Zr2Fe3Co [P63/mmc] by MACE-MPA-0 (machine-learned potential) -> lowest optical phonon at the zone centre (negative if imaginary) 78.46 cm⁻¹
Fe2Co5Ni [I4/mmm, no. 139] by EAM (force field) (remark: without LO-TO splitting) -> highest zone-center phonon 311 cm-1
CrSn2 [P6222, no. 180], +0.75% biaxial strain in the (0001) plane by SevenNet-0 (machine-learned potential) -> volume 22.2 Å³/atom [measured: unstrained CrSn2 (Fddd): volume 19.60 Å³/atom (diffraction)]
InNbO4 [P-1] by DFT-PBEsol -> energy relative to the P2/c order 48.27 meV/atom
Cu2InSn [Pmmn], started as Pmmn by DFT-HSE06 (remark: doubtful: it includes the strain energy of another functional's geometry) -> formation energy -0.01 eV/atom
LaPtAlGe [Cmcm, no. 63], +2% uniaxial strain along [010], other dimensions held by DFT-PBEsol -> density of states within about 0.2 eV of the Fermi level 0.634 states/eV per atom, energy relative to the unstrained cell 3.974 meV/atom, uniaxial stress, positive in tension 3.088 GPa
Mg2CuAlTe4 [I-42m, no. 121] by DFT-PBEsol -> hole mass (harmonic mean over directions) 0.433 m_e, shear modulus (Hill average) 16.13 GPa, Young's modulus (Hill average) 43.27 GPa, elastic constant C11 58.05 GPa, elastic constant C12 38.49 GPa
Cd5S2SeTe2 [I4mm, no. 107], at 2 GPa by LAK -> theoretical band gap 0.00 eV
C16H22O8 [P-1] by DFT (LDA) -> theoretical band gap 2.64 eV
Cr2Pd3Pt5 [Pm, no. 6], spins ferromagnetic by HSE12s (remark: doubtful: the cell isn't fully relaxed) -> density of states within about 0.2 eV of the Fermi level 0.448 states/eV per atom, spin polarisation near the Fermi level 34.89 %, largest spin moment on one atom 3.726 μB
C4H6O2Se2 [P-1], on the lattice of C4H6O2S2 by HSE06+D3(BJ) -> theoretical smallest direct gap 2.748 eV
Ag12AuIn3 [P4/mmm, no. 123] by SevenNet-l3i5 (machine-learned potential) -> bulk modulus 83 GPa
4H-SnS2 [P63mc, no. 186], -2% uniaxial strain along [11-20] by rev-vdW-DF2 -> theoretical smallest direct gap 1.328 eV [measured: unstrained SnS2 (CdI2 type, P-3m1): smallest direct gap 2.88 eV (single crystal, forbidden direct transitions, optical absorption)]
Hf2V2SiGe [I4mm, no. 107] by PET-OMat-S (machine-learned potential) -> bulk modulus 158 GPa
N2O [Pnma] by r2SCAN+D3(BJ) (remark: doubtful) -> hole mass (harmonic mean over directions) 7.173 m_e
Ba2ZrSnO6 [P4/mmm] by DFT (LDA) (remark: doubtful: it includes the strain energy of another functional's geometry) -> formation energy -3.14 eV/atom
Zr2Pd2InAs [I-42d, no. 122] by DFT-r2SCAN -> elastic Debye temperature 315.5 K
Ge2Si3C2 [R3m, no. 160], at 3 GPa by N12 -> density of states within about 0.4 eV of the Fermi level 0.144 states/eV per atom
ScPt5P [P4/mmm, no. 123] by DFT-r2SCAN -> volume 15.5 Å³/atom
ordered Ga0.75Al0.25N [P3m1, no. 156] by HSE06@PBE -> theoretical band gap 3.58 eV [measured: Ga0.75Al0.25N (alloy): optical gap 4.2 eV (film, nanostructure, 10 K, approximate absorption edge, waveguide layer in GaN quantum dot heterostructure, photoluminescence excitation)]
In6WO12 [R-3, no. 148], +2.4% biaxial strain in the (10-10) plane, other dimensions held by DFT-HSE06 -> theoretical band gap 3.18 eV
Ag3BrI2 [Imm2, no. 44] by DFT-PBEsol -> formation energy -0.36 eV/atom
NbFe4Rh [F-43m, no. 216], spins up-up-down-down by WC -> density of states within about 0.2 eV of the Fermi level 1.706 states/eV per atom, largest spin moment on one atom 1.464 μB, energy relative to the parallel start 164.7 meV per Fe atom
CaPb2Hf3O9 [Cmmm], at 3 GPa by DFT-r2SCAN -> theoretical band gap 3.54 eV
Hf6CuGa2 [P-62m, no. 189] by DFT-r2SCAN -> density of states within about 0.2 eV of the Fermi level 0.800 states/eV per atom
PtTl2F6 [P-3m1, no. 164] by DFT-PBEsol -> bulk modulus 29 GPa
PtPd3Fe4 [I4/mmm, no. 139] by DFT-PBEsol -> magnetic moment 1.61 μB/atom
pyrite PdSe2, at 4 GPa by SCAN -> density of states within about 0.4 eV of the Fermi level 0.526 states/eV per atom
Ca2VO4 [Pbam, no. 55], spins ferromagnetic by sX-LDA -> theoretical band gap 3.76 eV
PbAs [C2/m, no. 12] by r2SCAN+rVV10 -> shortest distance from As to its first shell of neighbours 2.431 Å, longest distance from As to its first shell of neighbours 2.432 Å
CoAg3Cu4 [P2/m] by DFT-HSE06 -> theoretical band gap 0.00 eV
NbP2 [C2/m, no. 12] by DFT-r2SCAN -> volume 16.1 Å³/atom